Computed values

TiO2 (P6222), sheared by +4.5% between the [1-100] and [11-20] axes by DFT-PBEsol => average electronic part of the relative permittivity 3.669, static refractive index n(0) averaged over directions 1.915 [experimental value: unstrained TiO2 (P42/mnm): electronic permittivity = 6.34 (average over crystal directions); unstrained TiO2 (anatase, I41/amd): refractive index = 2.52 (powder, pigment)]
GaAlP2 (R3m), in the GaAlAs2 lattice by DFT-PBEsol (remark: doubtful) => average electronic part of the relative permittivity 10.29, static refractive index n(0) averaged over directions 3.208
NaNbO3 (Amm2) by DFT (LDA) => average electronic part of the relative permittivity 5.348
CdZnSSe (P3m1), (0001) plane strained biaxially by +2% by DFT-PBE (remark: doubtful) => average electronic part of the relative permittivity 6.823
CdGeO3 (R-3c), (0001) plane strained biaxially by +2% by DFT-PBEsol (remark: doubtful) => average electronic part of the relative permittivity 5.532, static refractive index n(0) averaged over directions 2.352
K5CuSb2 (R-3m), -2.4% biaxial strain in the (0001) plane by DFT-PBEsol (remark: doubtful) => average electronic part of the relative permittivity 6.627, static refractive index n(0) averaged over directions 2.574
Ta2O5 (Cmmm), +0.75% biaxial strain in the (001) plane by DFT-r2SCAN => average electronic part of the relative permittivity 4.892, static refractive index n(0) averaged over directions 2.212 [experimental value: unstrained Ta2O5 (phase not stated): electronic permittivity = 4.84 (refractive index squared), refractive index = 2.28 (at 400 nm)]
GaAl2As3 (P3m1) by DFT-PBE (remark: doubtful) => average electronic part of the relative permittivity 11.28
TiSiO4 (Cmmm), (010) plane strained biaxially by -1.5% by DFT-PBEsol (remark: doubtful) => average electronic part of the relative permittivity 5.704
LaH2F (P6/mmm) by DFT-PBE => average electronic part of the relative permittivity 3.828
PbZnSeTe (P3m1) by DFT-PBEsol (remark: doubtful) => average electronic part of the relative permittivity 9.761, static refractive index n(0) averaged over directions 3.124
TaNbN2 (Imm2) by DFT-PBEsol (remark: doubtful) => average electronic part of the relative permittivity 23.18, static refractive index n(0) averaged over directions 4.814
zincblende GaN (F-43m), (001) plane strained biaxially by +0.8% by DFT (LDA) => average electronic part of the relative permittivity 5.939 [experimental value: unstrained GaN (zinc blende, F-43m): electronic permittivity = 5.35 (single crystal, 300 K)]
ZrSiC2 (P63mc), ε_[0001] = -2.25%, uniaxial by r2SCAN+D3(BJ) (remark: doubtful) => average electronic part of the relative permittivity 12.01, static refractive index n(0) averaged over directions 3.466
wurtzite BeTe (P63mc), (0001) plane strained biaxially by -2.25% by DFT-PBE => average electronic part of the relative permittivity 7.622 [experimental value: unstrained BeTe (zinc blende, F-43m): electronic permittivity = 7 (298 K, infrared reflection)]
Tl3SbTe3 (R3m) by DFT-PBE (remark: doubtful) => average electronic part of the relative permittivity 13.47, static refractive index n(0) averaged over directions 3.671